Crystal & Symmetry & System & Functional & Result & measured \\
\hline
Cr$_2$Nb$_4$O$_{13}$ & C2/m & - & r2SCAN+U & theoretical bandgap 1.9 eV & - \\
CoS & F-43m & - & r2SCAN linear response & width of the magnon spectrum calculated by linear response 122 meV; Curie-Weiss temperature from linear response -759 K; spin-wave speed c from linear-response exchange parameters 43.4 km s⁻¹ & CoS (P63/mmc): Curie-Weiss temperature = -645 K \\
Cs2HfTe3 & Cmcm & - & PBE & theoretical bandgap 0.0 eV & - \\
Zn2Al2TaN5 & Cmc21 & - & r2SCAN & clamped-ion permittivity ε$_∞$ computed with the r2SCAN functional 5.63 & - \\
Li9Ni4Ti3O16 & R3m & - & r2SCAN+U & total magnetic moment per atom 0.2 Bohr magnetons per atom & - \\
NaNi$_2$SbO$_6$ & P312 & - & r2SCAN+U & D$_{calc}$ 4.69 g/cm³; energy above the lowest-energy combination of other phases 74 meV atom⁻¹ & - \\
Na$_3$V$_3$O$_8$ & P-3m1 & - & r2SCAN+U & total magnetic moment per atom 0.0 Bohr magnetons per atom & - \\
Co3(SeO4)(OH)5 & Cm & - & r2SCAN+U & ΔH$_f$ -1.1 eV atom⁻¹ & - \\
AgNbO3 & P-62m & - & r2SCAN & total magnetic moment per atom 0.0 Bohr magnetons per atom & - \\
Ta$_3$Nb$_2$ReRu$_4$ & R-3m & - & PBE & modulus of rigidity 53.2 GPa; E 149 GPa & - \\
RbPd$_2$Bi & R-3m & - & r2SCAN & ΔH$_f$ -0.3 eV atom⁻¹ & - \\
CsPt$_3$Pb & P-3m1 & no spin & r2SCAN & ΔH$_f$ -0.1 eV atom⁻¹ & - \\
MnPt & Imma & - & r2SCAN & mean atomic volume 15 Å³/atom & MnPt (P4/mmm): volume = 13.79 Å³/atom (diffraction) \\
Fe$_3$VO$_6$ & Pna2$_1$ & - & r2SCAN & mean atomic volume 11 Å³/atom & - \\
BaTaO$_2$F$_3$ & P2$_1$ & - & r2SCAN+rVV10 & D$_{calc}$ 6.66 g/cm³; energy above the lowest-energy combination of other phases 41 meV atom⁻¹; cohesive energy 6.37 eV atom⁻¹ & - \\
Mg$_3$I$_2$Cl$_4$ & C2/m & - & r2SCAN+rVV10 & D$_{calc}$ 3.18 g/cm³; energy above the lowest-energy combination of other phases 21 meV atom⁻¹; cohesive energy 3.38 eV atom⁻¹ & - \\
LiTaMoO6 & P21212 & - & HSE06 & theoretical smallest direct band-gap energy E$_g$,dir 4.86 eV & - \\
Na2W4O13 & P-1 & - & r2SCAN+rVV10 & modulus of rigidity 31.8 GPa; E 82.6 GPa & - \\
CsPdCl$_3$ & Pm-3m & - & r2SCAN+rVV10 & D$_{calc}$ 4.61 g/cm³; energy above the lowest-energy combination of other phases -44 meV atom⁻¹; cohesive energy 3.27 eV atom⁻¹ & - \\
BaSn(BO$_3$)$_2$ & R-3 & - & r2SCAN & mean atomic volume 13 Å³/atom & - \\
RbCuHf2Te5 & Cmcm & - & r2SCAN & D$_{calc}$ 6.36 g/cm³; energy above the lowest-energy combination of other phases -10 meV atom⁻¹; cohesive energy 4.14 eV atom⁻¹ & - \\
Cs2KOF & C2/m & - & r2SCAN & D$_{calc}$ 3.99 g/cm³; cohesive energy 2.99 eV atom⁻¹ & - \\
GePS & P222$_1$ & - & r2SCAN+D4 & ΔH$_f$ -0.2 eV atom⁻¹ & - \\
Ba$_3$FeO$_5$ & Ibam & - & r2SCAN & theoretical bandgap 0.8 eV & - \\
LiSr$_2$IO$_6$ & C2/m & - & r2SCAN & decomposition energy per O$_2$ released 2.67 eV per molecule; relative mass loss Δm/m$_0$ for the first O$_2$ release step 15.8 % & - \\
LaMg$_2$Ag & Fm-3m & - & r2SCAN & total magnetic moment per atom 0.0 Bohr magnetons per atom & - \\
cubic double perovskite Sr$_2$MnTeO$_6$ & - & - & r2SCAN+U & ΔH$_f$ -2.4 eV atom⁻¹ & - \\
Sr2CmTaO6 & P21/c & - & mBJ & theoretical mBJ band gap 3.43 eV & - \\
Na$_2$CrMn$_3$As$_3$ & C2/c & - & r2SCAN & maximum local magnetic moment 3.95 Bohr magnetons; magnetisation μ$_{0M}$ 0.00 T; energy by which FM order is favored over the best competing order -412 meV per magnetic atom & - \\
NiBe$_2$ & Fddd & - & r2SCAN & D$_{calc}$ 5.00 g/cm³; energy above the lowest-energy combination of other phases 19 meV atom⁻¹; cohesive energy 4.42 eV atom⁻¹; DOS(E$_F$) 0.24 per eV per atom & - \\
SnTaS$_2$ & P6$_3$/mmc & - & PBE & modulus of rigidity 31 GPa; E 82 GPa & - \\
KAgNiF$_6$ & F-43m & - & r2SCAN & ΔH$_f$ -2.0 eV atom⁻¹ & - \\